First-principles data

UAsN (space group P4/nmm) by DFT (r2SCAN) -> mean atomic volume 17 Å³/atom
V₂La₂O₃S₂ (space group I4/mmm) by DFT (r2SCAN) -> net spin moment 0.0 μB per atom
B2 AlNi, compare: mixture by DFT (LDA) -> DFT-LDA atomic volume 11.36 Å³/atom, energy of formation ΔEf (DFT-LDA) -0.705 eV/atom [experiment: volume = 11.96 Å³/atom (diffraction), formation enthalpy = -118 kJ/mol (ordered)]
Cs2LiIrF6 (space group Fm-3m) by DFT (r2SCAN) -> mean atomic volume 16 Å³/atom
SnVRh₂ (space group Fm3̄m) by DFT (r2SCAN) -> E_f -0.4 eV/atom
WMn₄N₅ (space group P6₃/mmc) by DFT (r2SCAN) -> mean atomic volume 10 Å³/atom
Mg₂GeO₄ (space group Fd3̄m) by r²SCAN+rVV10 -> E_f -2.6 eV/atom
Dy₂CI₂ (space group P3̄m1) by DFT (PBE) -> mean atomic volume 30 Å³/atom
CrCoF₆ (space group P1̄), start: HSE06 by DFT (HSE06) -> HSE06 starting-point band gap for G0W0 2.56 eV
CuLiB₂Se₄ (space group I4̄) by r²SCANh -> theoretical smallest direct gap 2.58 eV, mass density 4.94 g/cm3
Na5AuF4 (space group R-3m) by r²SCAN+rVV10 -> mean atomic volume 14 Å³/atom
SnKN (space group P6₃mc) by vdW-DF-cx -> mean atomic volume 20 Å³/atom
LiAlS2 (space group Pna21) by hybrid DFT (HSE06) -> theoretical smallest direct gap 5.41 eV
Sr2TaO3N (space group P42/m) by r²SCANh -> E_f -2.8 eV/atom
NbGaO₄ (space group C2/m) by DFT (r2SCAN) -> high-frequency dielectric constant ε∞ (r2SCAN) 4.21
IrLiSi (space group P4/nmm) by DFT (r2SCAN) -> theoretical band gap Eg 0.0 eV